First-principles data

| Formula | Space group | Case | Method | Remark | Result | observed |
|---|---|---|---|---|---|---|
| Ru2CuO6 | P42/mnm | (100) surface, 9.0 Å film | HSE | doubtful: it includes the strain energy of another functional's geometry | γ_surf 0.92 J/m² | - |
| P4N3Cl11 | R3 | Si substituting for N, 1 in 6 | vdW-DF2 | - | total spin magnetic moment of the cell 1.002 μ_B; largest on-site spin moment 0.234 μ_B | - |
| Co2Al3 | I4/mmm | (101) surface, 8.6 Å film | HSE | - | magnetization M 0.38 μ_B/atom | - |
| CrSi | P4/nmm | (001) surface, 10.3 Å film | LDA | doubtful: it includes the strain energy of another functional's geometry | γ_surf 4.34 J/m² | - |
| Zr₂Ir | I4/mcm | - | LDA | - | DOS within ~0.2 eV of EF 1.103 states/eV per atom | - |
| CsClF (110) | I4/mmm | 12.0 Å film | GGA-PBEsol | - | calculated direct band gap 3.135 eV | - |
| Cs2IrCl4Br2 | I4/mmm | - | LDA | - | DOS within ~0.2 eV of EF 0.880 states/eV per atom; spin polarization near the Fermi level -60.82 %; largest on-site spin moment 0.617 μ_B | - |
| VIrCo | P63/mmc | - | r²SCAN | - | unit-cell parameter a 4.038 angstrom; cell parameter along the c axis 5.224 angstrom | - |
| double perovskite Ba₂MgTeO₆ | - | substitutional Ta on the Te site, 1 in 4 | SCAN+rVV10 | - | calculated largest eigenvalue gap in the neighborhood of the Fermi level 3.155 eV; calculated highest occupied to lowest unoccupied eigenvalue gap 0.000 eV | - |
| Sr8S2Te5Se | Immm | - | GGA-PBEsol | - | reciprocal of the direction-averaged inverse hole effective mass 0.390 m_0; mixing enthalpy with respect to Cmmm Sr₄SSe₃ and Cmmm Sr₄STe₃ 21.51 meV per atom | - |
| Mo2S3Se | P-6m2 | neutral Se-on-Mo antisite (site 2 of 3), 36-atom cell | HSE | - | calculated largest eigenvalue gap in the neighborhood of the Fermi level 0.220 eV; calculated highest occupied to lowest unoccupied eigenvalue gap 0.000 eV | Mo2S3Se (alloy, P63/mmc): optical gap 1.79 eV (1 layer, photoluminescence) |
| Sr2Zn4GeSi3 | P-4m2 | neutral Si-on-Zn antisite (site 3 of 3), 30-atom cell | r²SCAN | - | DOS within ~0.4 eV of EF 0.184 states/eV per atom | - |
| MnGaGe | P4/nmm | - | LDA | - | DOS within ~0.4 eV of EF 0.664 states/eV per atom; spin polarization near the Fermi level -11.49 %; largest on-site spin moment 2.315 μ_B | ordered moment 1.66 μB (Cu2Sb type, for Mn, M(I) site) |
| La₂Ni₂O₅ | C2/c | - | HISS | - | calculated largest eigenvalue gap in the neighborhood of the Fermi level 3.335 eV; calculated highest occupied to lowest unoccupied eigenvalue gap 3.335 eV; largest on-site spin moment 1.733 μ_B | - |
| NbVCu₂Ge₄ | P4mm | - | r²SCAN | - | DOS within ~0.4 eV of EF 0.264 states/eV per atom | - |
| CdInGaSe₂Te₂ | C2 | - | HSE | - | unit-cell parameter a 8.574 angstrom; cell length b 11.48 angstrom; cell parameter along the c axis 6.157 angstrom; calculated density 5.339 g/cm3; average nearest-neighbor distance 2.550 angstrom; mean nearest-neighbour (NN) distance of cadmium for a coordination number of 4 2.761 angstrom | - |
| CdHgOSe | Pca21 | (100) surface, 6.7 Å film | GGA-PBEsol | - | E_vac − E_VBM 5.52 eV | - |
| Ir₂Zn₂B (100) | P4/mbm | 5.7 Å film | r²SCAN+SOC | doubtful: it includes the strain energy of another functional's geometry | γ_surf 2.32 J/m² | - |
| CaPd₂In₇ | I4/mmm | neutral In-on-Pd antisite, 30-atom cell, from the pure elements | GGA-PBEsol | - | formation enthalpy 1.74 eV | - |
| MgLaAgSi₂ (100) | I-4m2 | 4.2 Å film | PET-OMAD-S (machine-learned potential) | - | γ_surf 1.04 J/m² | - |
| BaZn₂Sb₂ | P-3m1 | - | optB88-vdW | - | DOS within ~0.2 eV of EF 0.050 states/eV per atom | - |
| TaAlB | Cmcm | (001) surface, 7.7 Å film | LDA | doubtful: it includes the strain energy of another functional's geometry | γ_surf 2.80 J/m² | - |
| stannite Cu₂ZnGeS₄ | I-42m | substitutional W on the Ge site, 1 in 4 | r²SCAN+D3(BJ)-ATM | doubtful: differences from other cells or methods may come from unequal k-meshes, smearings or other settings | largest on-site spin moment 1.088 μ_B | - |
| La₂AuGe | Fm-3m | - | optPBE-vdW | doubtful: it includes the strain energy of another functional's geometry | enthalpy of formation -0.80 eV per atom | - |
| HfPdNi (110) | I4mm | 9.3 Å film | mBEEF | doubtful: it includes the strain energy of another functional's geometry | γ_surf 1.54 J/m² | - |
| MgZrPd2 | Fm-3m | (110) surface, 4.6 Å film | HSE | - | calculated Eg 0.00 eV | - |
| ordered ScSe₀.₈S₀.₂ | I4/m | - | r²SCAN+SOC | - | DOS within ~0.4 eV of EF 0.488 states/eV per atom | - |
| Ca₄HfNb₃N₈ | R-3m | - | LDA | - | DOS within ~0.4 eV of EF 0.307 states/eV per atom | - |
| Mg₃MnN₃ | P3 | neutral Mn-on-Mg antisite, 42-atom cell | r²SCAN | - | total spin magnetic moment of the cell 5 μ_B; largest on-site spin moment 3.915 μ_B | - |
| Hf₂Pt₂Se₃Te₅ | Cm | substitutional Sb on the Te site (site 4 of 5), 10% Sb | rVV10 | - | DOS within ~0.4 eV of EF 0.264 states/eV per atom | - |
| Ag2PdO2 | Immm | (010) surface, 6.7 Å film | GGA-PBEsol | - | workfunction 5.06 eV | - |
| chalcopyrite MgSiAs₂ | - | substitutional Sb on the Mg site, 1 in 16 | HSE | - | calculated largest eigenvalue gap in the neighborhood of the Fermi level 0.542 eV; calculated highest occupied to lowest unoccupied eigenvalue gap 0.000 eV | undoped MgSiAs2 (I-42d): band gap 1.83 eV |